DFT results

HSE06 gives AlCoRuZr [F-43m] (remark: doubtful: the cell isn't fully relaxed; without LO-TO splitting) a maximum zone-center phonon frequency (no LO-TO splitting) of 301 cm^-1.
PET-OMAD-S (machine-learned potential) gives Sn2InLu [P4/nmm] (remark: without LO-TO splitting) a maximum zone-center phonon frequency (no LO-TO splitting) of 140 cm^-1.
PET-OMAD-S (machine-learned potential) gives InGa3PBi3 [Pmm2] an average volume per atom of 29.6 Å³/atom.
PBEsol gives Mn3Hg3Se2Te4 [P3m1] a magnetic moment of 1.23 μB per atom.
PBEsol predicts that BiSn2LaO6 [R-3] (uniaxial strain ∥ [11-20]: +1.5%) has a calculated minimum vertical band gap of 1.262 eV.
r²SCAN predicts that L21 GaCo2Fe (+0.8% equibiaxial strain in (001)) has an average volume per atom of 11.5 Å³/atom. As measured, unstrained GaCo2Fe (Fm-3m) has a volume of 11.80 Å³/atom (diffraction).
PBEsol predicts that Sn3Te2Se [R32] has a calculated band gap of 0.00 eV.
PBEsol predicts that CrVTa3N5 [R3m] has a magnetic moment of 0.21 μB per atom.
PBEsol gives RhSrBaGe [R3m] (-3% (0001) biaxial strain, out-of-plane dimension fixed) a density of states within about 0.2 eV of the Fermi energy of 1.069 states/eV per atom, an energy difference ΔE with respect to the unstrained lattice of 18.91 meV per atom and an average in-plane stress (tensile positive) of -3.132 GPa.
PBEsol predicts that Ga6Ca4O12S [I-43m] has an average volume per atom of 17.0 Å³/atom.
vdW-DF3-opt2 gives tungsten trioxide [P4/nmm] ([100]–[001] shear strain: +6.75%) (remark: doubtful) an electron band mass of 0.25 m₀. Measurements on unstrained WO3 (P21/c) find an electron mass of 0.9 m_e (298 K, approximate value).
r²SCAN predicts that Na2AgCl3 [P-3m1] (constrained to the KNa2Cl3 lattice) has a modulus of rigidity (Hill average) of 4.26 GPa, a Hill-averaged Young's modulus of 11.84 GPa, an elastic stiffness c11 of 29.86 GPa, an elastic stiffness c12 of 13.50 GPa and an elastic stiffness c13 of 9.86 GPa.
PET-MAD-S 1.6 (machine-learned potential) predicts that IrO2 [Pa-3] has a bulk elastic modulus of 275 GPa.
PBEsol predicts that ZnCdMgSe3 [Imm2] has a lattice parameter along the a axis of 4.150 Å, a b lattice parameter of 4.157 Å, a unit cell dimension c of 17.75 Å, a crystallographic density Dx of 4.763 g/cm^3 and a ⟨dNN⟩ of 2.523 Å.
B3LYP predicts that Al4BP5 [I-4m2] (constrained to the Ga4BP5 lattice) has a calculated minimum vertical band gap of 2.409 eV.
HSE06+D3(BJ) predicts that Mo3NbSe6Te2 [P3m1] (+1.6% equibiaxial strain in (0001)) has a calculated band gap of 0.00 eV.